DFT results

With r²SCAN, we obtain for cubic tungsten(VI) oxide an average volume per atom of 13.8 Å^3/atom. Measurements on WO3 (P21/c) find a volume of 13.24 Å³/atom (diffraction). With GGA-PBEsol, we obtain for stishovite (silica) (uniaxially strained by +3% along [100]) a static relative permittivity of 11.3. In the lab, unstrained SiO2 (amorphous, fused quartz) shows a static permittivity of 3.78 (at 1 kHz). With GGA-PBE, we obtain for hexagonal CdS (cadmium sulphide) (space group P63/mmc, hexagonal) (+2% equibiaxial strain in (11-20)) an a-axis length of 3.917 Å, a cell parameter along the c axis of 6.602 Å, a mass density of 5.585 g cm⁻³, an average nearest-neighbor distance of 2.757 Å, a minimum first-shell distance around Cd of 2.757 Å and a first-shell Cd bond distance (max.) of 2.830 Å. Experiment gives unstrained CdS (wurtzite, P63mc) a density of 4.84 g/cm³. With GGA-PBEsol, we obtain for rhombohedral Ga3AlAs4 (space group R3m, rhombohedral) a mass density of 4.897 g cm⁻³, an average nearest-neighbor distance of 2.451 Å, an a-axis length of 4.006 Å, a cell parameter along the c axis of 39.23 Å and a mean As-site bond distance (CN = 4) of 2.453 Å. Calculations on tetragonal Sr2HfSnO6 (space group I4/m, tetragonal) (-1% equibiaxial strain in (001)) with GGA-PBEsol yield an elastic strain energy of 2.732 meV/atom and an average in-plane normal stress (+ tensile, − compressive) of -3.067 GPa. Calculations on rhombohedral Ge3Si3N8 (space group R3, rhombohedral) (uniaxially strained by -0.75% along [0001]) with GGA-PBEsol yield an average volume per atom of 10.4 Å^3/atom. With GLLB-SC, we obtain for monoclinic GaAl3P2As2 (space group Pm, monoclinic) a hole effective mass (harmonic mean over directions) of 0.311 m₀. Calculations on trigonal Al4TeSeS2 (space group P3m1, trigonal) with rSCAN (remark: doubtful: it includes the strain energy of another functional's geometry) yield an E_form of -0.79 eV atom⁻¹. Calculations on CaZn2Sb2 (space group I4/mmm) (at 4 GPa) with GGA-PBEsol yield an average volume per atom of 22.4 Å^3/atom. Experimentally, CaZn2Sb2 (P-3m1) at ambient pressure has a volume of 25.50 Å³/atom (diffraction). Calculations on tetragonal BaSrZr2O6 (space group P4/mmm, tetragonal) (-1.5% equibiaxial strain in (001)) with PET-MAD-S 1.6 (machine-learned potential) yield an average volume per atom of 14.2 Å^3/atom. With GGA-PBEsol, we obtain for rhombohedral BiCoO3 (bismuth cobaltite) (space group R3c, rhombohedral) (+1% equibiaxial strain in (0001)) an elastic strain energy of 2.041 meV/atom and an average in-plane normal stress (+ tensile, − compressive) of 3.277 GPa. With TPSS, we obtain for hexagonal Mg2Ni a near-Fermi-level density of states (DOS, window half-width ≈ 0.4 eV) of 0.489 states/eV per atom.